Simulation summary

tetragonal Rh2Hf2AsP (P-4m2) by optB88-vdW -> Debye temperature (elastic) 292.8 K
MgZrRu4 (F-43m), +3% biaxial strain in the (001) plane, other dimensions held by PET-OMAD-S (machine-learned potential) (remark: without LO-TO splitting) -> ω_max(Γ) 266 cm^-1
cubic AuCs4Cl3 (Pm-3m) by r2SCAN+SOC -> enthalpy of formation -1.74 eV/atom
ScCo3Al2 (P4/mmm) by SevenNet-0 (machine-learned potential) -> second-order elastic constant C44 102.5 GPa, Poisson's ratio (Voigt–Reuss–Hill average) 0.340, isotropic aggregate VP 6.724 km s⁻¹, polycrystalline shear wave velocity 3.310 km s⁻¹, Debye temperature (elastic) 471.5 K
monoclinic Au4SnSiBi4 (Pm) by DFT (LDA) -> N(E) within ~0.2 eV of EF 0.471 states/eV per atom
rhombohedral SnGaAlI6 (R3) by rVV10 -> electron effective mass m* 0.40 m_e
Sr2Ga2Si2PN5 (P1) by DFT-PBEsol -> enthalpy of formation -0.87 eV/atom
V3NbRu2 (P4/mmm) by DFT (r2SCAN) -> phonon-limited basal-plane resistivity at 300 K 43.47 μΩ·cm, phonon resistivity ρph parallel to c at T = 300 K 55.97 μΩ·cm, λ 0.879, electron mean free path at 300 K 3.240 nm
rock-salt ZrC (Fm-3m) by hybrid DFT (HSE06) -> N(E) within ~0.4 eV of EF 0.079 states/eV per atom
orthorhombic Y2La2O4TeSe (Amm2), +1% biaxial strain in the (001) plane by MACE-MPA-0+D3(BJ) (machine-learned potential) -> average volume per atom 19.7 Å³ per atom
V2O5 (P-1), at 12 GPa by optB86b-vdW -> average volume per atom 11.2 Å³ per atom; vs lab value: V2O5 (Pmmn) at ambient pressure: volume 12.80 Å³/atom (292 K, diffraction)
tetragonal ZrSc2Zn2 (I4/mmm) by TM -> N(E) within ~0.2 eV of EF 0.864 states/eV per atom
tetragonal Ir2ZrCa (P4/mmm), -1.5% biaxial strain in the (001) plane by DFT (r2SCAN) (remark: without LO-TO splitting) -> ω_max(Γ) 257 cm^-1
tetragonal Ti2ZrScP2 (I4mm) by HSE12s -> average volume per atom 16.3 Å³ per atom
tetragonal ZnHfAl (I4mm), on the lattice of MgHfZn by DFT (r2SCAN) -> phonon-limited basal-plane resistivity at 300 K 24.26 μΩ·cm, phonon resistivity ρph parallel to c at T = 300 K 38.35 μΩ·cm, λ 0.599, electron mean free path at 300 K 4.778 nm
Ca4N2ClI (R-3m) by r2SCAN+D4 -> softest optical mode frequency at q = 0 (negative if unstable) 65.96 cm^-1, mean high-frequency relative permittivity 4.742, directionally averaged long-wavelength refractive index 2.178, birefringence n∥ − n⊥ relative to the optic axis -0.056